Calculated properties

r²SCAN predicts that α-TiNI in Pmmn, No. 59 has an atomic volume of 21.7 A^3/atom. Experimentally, it has a volume of 20.68 Å³/atom (diffraction).

r2SCAN+rVV10 predicts that Na2CoSe2 in Ibam, No. 72 has an atomic volume of 22.5 A^3/atom.

r²SCAN gives KTi4CO4 in R-3m an atomic volume of 10.7 A^3/atom.

HSE06 gives K7As3 in P63/mmc an atomic volume of 35.4 A^3/atom.